DFT results

When AlP (F-43m) is measured, the band gap is 2.4 eV (zincblende, indirect).
Task: estimate the revPBE+D3(BJ) result for zinc-blende aluminium phosphide [No. 216].
Answer: calculated largest spacing between adjacent energy levels near the Fermi level 1.595 eV and calculated ε(lowest unoccupied) − ε(highest occupied) 1.595 eV

Task: estimate the HSE06@PBE result for ZrSi5N8 [I-4].
Answer: calculated largest spacing between adjacent energy levels near the Fermi level 4.789 eV and calculated ε(lowest unoccupied) − ε(highest occupied) 4.789 eV

Q: What does HSE06 hybrid DFT give for tetragonal yttrium scandium indium nitride YSc₂InN₄ [No. 139]?
A: The calculated largest spacing between adjacent energy levels near the Fermi level is 1.650 eV and the calculated ε(lowest unoccupied) − ε(highest occupied) is 1.650 eV.

In the lab, In0.4Ga0.6As (alloy, F-43m) shows a band gap of 0.9 eV (polycrystal, direct, n-type, extrapolated to 0 K, optical absorption).
Task: estimate the r2SCAN meta-GGA result for monoclinic ordered In₀.₄Ga₀.₆As [No. 8].
Answer: calculated largest spacing between adjacent energy levels near the Fermi level 0.421 eV and calculated ε(lowest unoccupied) − ε(highest occupied) 0.421 eV

Task: estimate the HSE06 hybrid DFT result for trigonal magnesium zinc sulfide MgZn₅S₆ [No. 156].
Answer: calculated largest spacing between adjacent energy levels near the Fermi level 3.345 eV and calculated ε(lowest unoccupied) − ε(highest occupied) 3.345 eV

Q: What does DFT (PBEsol) give for neutral Hf on the Zr site (4-fold site) in tetragonal ordered Hf₀.₂₅Zr₀.₅Ti₀.₂₅O₂ [No. 82] (24-atom cell)?
A: The calculated largest spacing between adjacent energy levels near the Fermi level is 3.352 eV and the calculated ε(lowest unoccupied) − ε(highest occupied) is 3.352 eV.

Task: estimate the r2SCAN meta-GGA result for Ga substituting for Si (site 2 of 3) in monoclinic ordered Ge₁.₅Si₁.₅N₄ [No. 6] (1 in 6).
Answer: calculated largest spacing between adjacent energy levels near the Fermi level 3.625 eV and calculated ε(lowest unoccupied) − ε(highest occupied) 0.000 eV

When Mo0.5W0.5Se2 (monolayer, P63/mmc) is measured, the optical gap is 1.63 eV (monolayer, 12 K, photoluminescence).
Task: estimate the DFT-LDA result for Cl substituting for Se (next to 3 Mo) in WMoSe4 [P-6m2] (25% Cl).
Answer: calculated largest spacing between adjacent energy levels near the Fermi level 0.252 eV and calculated ε(lowest unoccupied) − ε(highest occupied) 0.000 eV

Q: What does PBE0 give for rhombohedral cadmium indium aluminum oxide CdInAlO₄ [No. 160]?
A: The calculated largest spacing between adjacent energy levels near the Fermi level is 3.092 eV and the calculated ε(lowest unoccupied) − ε(highest occupied) is 3.092 eV.

Q: What does HSE06 hybrid DFT give for a sheet of SnSb2Te4 (under +1% of biaxial strain in its plane)?
A: The calculated largest spacing between adjacent energy levels near the Fermi level is 0.774 eV and the calculated ε(lowest unoccupied) − ε(highest occupied) is 0.774 eV.

Task: estimate the r2SCAN meta-GGA result for Al4PAs2Sb [P-42m].
Answer: calculated largest spacing between adjacent energy levels near the Fermi level 0.982 eV and calculated ε(lowest unoccupied) − ε(highest occupied) 0.982 eV

Task: estimate the HSE03 result for neutral As on the P site in trigonal Al₃PAsSb [No. 156] (24-atom cell).
Answer: calculated largest spacing between adjacent energy levels near the Fermi level 0.922 eV and calculated ε(lowest unoccupied) − ε(highest occupied) 0.922 eV